crystal; symmetry; method; remark; energy of formation [eV per atom]; experiment
Fe₂CoPt₃Ni₂; Cmmm; PBEsol; -; -0.2; -
ordered InAs₀.₅Sb₀.₅; P4̄m2; RPBE; -; -0.2; -
VNbC2; Fd-3m; PBEsol; doubtful: it includes the strain energy of another functional's geometry; -0.5; -
Na₆CO; P6̄m2; r2SCAN; doubtful: it includes the strain energy of another functional's geometry; 0.1; -
ordered Sn₁.₅Ge₀.₅C; Cmc2₁; PW91; doubtful: it includes the strain energy of another functional's geometry; 0.7; -
Mn₇CoCr₄O₁₆; C222; PBE+U; -; -2.1; -
In₂NP; P3̄m1; r2SCAN; -; 0.3; -
Ge₂HfN₄; R3m; PBE; -; -0.4; -
SnSiO4; P-3m1; BLYP; doubtful: it includes the strain energy of another functional's geometry; -1.6; -
Fe7Pt8Pd; Cmmm; PBE; doubtful: it includes the strain energy of another functional's geometry; -0.2; -
LaSi₂TaO₈; I4̄m2; SevenNet-0 (machine-learned potential); -; -2.9; -
ordered Mg₀.₂₅Cd₀.₂₅Zn₀.₅O; Cm; PBEsol; -; -1.7; -
ordered Sr₀.₅Ba₀.₅TiO₃; Fm3̄m; PBEsol; -; -3.2; -
PbGeSi₄N₈; I4̄; PET-OMat-S (machine-learned potential); -; -0.5; -
PbHg₂Zn₂O₅; C2/m; PBE; -; -0.7; -
FeCoO₂; P3m1; PBE; doubtful: it includes the strain energy of another functional's geometry; -0.7; -
Ta2VO6; P42/mnm; PBE+U; -; -3.1; -
19H-SiC; P3m1; r2SCAN+rVV10; doubtful: it includes the strain energy of another functional's geometry; -0.4; SiC (phase not stated): formation enthalpy -65.3 kJ/mol (298 K)
ordered Hf₀.₂₅Ti₀.₇₅Si; Pmm2; LDA; doubtful: it includes the strain energy of another functional's geometry; -0.6; -
Zr₃Mo₂CrN₆; P3m1; r2SCAN; "not the ground state; doubtful: it includes the strain energy of another functional's geometry"; -1.0; -
PbZnSSe; R3m; PBEsol; -; -0.5; -
BiMn2AsO6; R3; PBE; -; -1.4; -
Ag₄SrP₂; R3̄m; PBE; -; -0.3; -
EuIn2Ir4Ge4; I-42m; PBE+U; -; -0.5; -
zirconium tetrabromide (ZrBr₄); P2/c; SevenNet-l3i5+D3(BJ) (machine-learned potential); -; -1.6; ZrBr4 (cubic, Pa-3): formation enthalpy -760.7 kJ/mol (298 K)
LaAg₂; Imma; r2SCAN; -; -0.3; -
ErEu₂Rh; Pnma; PBE+U; -; -0.3; -
ε-Ag₃Sn; -; MS2; doubtful: it includes the strain energy of another functional's geometry; -0.1; formation enthalpy -18.76 kJ/mol (298.15 K, solid-state EMF at 327-427 K)
InBNAs; P3m1; LDA; -; -0.2; -
HfSnSe₂Te₂; P2/m; r2SCAN; doubtful: it includes the strain energy of another functional's geometry; -0.7; -
Zn2SbI; P3m1; r2SCAN+D3(BJ); doubtful: it includes the strain energy of another functional's geometry; -0.3; -
Y4PTe3; Pm-3m; PBE; -; -1.4; -